formula, space group, system, method, refractive index at λ = 589 nm from the Bethe–Salpeter equation, experiment
GeSi5C6, P3m1, -, G0W0+BSE, 2.622, -
BaCaHf2O6, Imm2, on the lattice of SrCaHf2O6, G0W0+BSE, 2.151, -
2H-SiC, -, +1.5% biaxial strain in the (11-20) plane, HSE06+BSE, 2.752, "unstrained SiC (2H, P63mc): refractive index 2.6686 (at 500 nm)"
BaRaPb2F8, P4/mmm, -, HSE06+BSE, 1.845, -
Sr2NaKBr6, No. 146, -, HSE06+BSE, 1.830, -
wurtzite GaN, No. 186, +3% shear strain between [0001] and [1-100], HSE06+BSE, 2.461, "unstrained GaN (hexagonal, P63mc): refractive index 2.4"
AlGaScN3, No. 186, -, HSE06+BSE, 2.443, -
BaNaSF, No. 129, +1.2% uniaxial strain along [001], HSE06+BSE, 2.117, -
ZrHfGe2O8, No. 119, +3% biaxial strain in the (100) plane, HSE06+BSE, 2.106, -
CsCl-type RbI, -, -, HSE06+BSE, 1.997, RbI (Fm-3m): refractive index 1.62 (at 1550 nm)
HfSrO3, No. 161, on the lattice of SrTiO3, HSE06+BSE, 2.071, -
Mg2GeO4, No. 36, -, HSE06+BSE, 1.939, "Mg2GeO4 (Fd-3m): refractive index 1.769 (powder, at 589 nm, grain immersion in white light)"
BiSr2SbO6, No. 148, -, HSE06+BSE, 2.334, -
ZnBa2O2I2, No. 12, -, HSE06+BSE, 2.212, -
β-SrBr2, -, -, HSE06+BSE, 2.003, -
CaTi2O4-type Al2MgO4, -, -, HSE06+BSE, 1.800, "Al2MgO4 (spinel, Fd-3m): refractive index 1.719 (ceramic, at 546 nm)"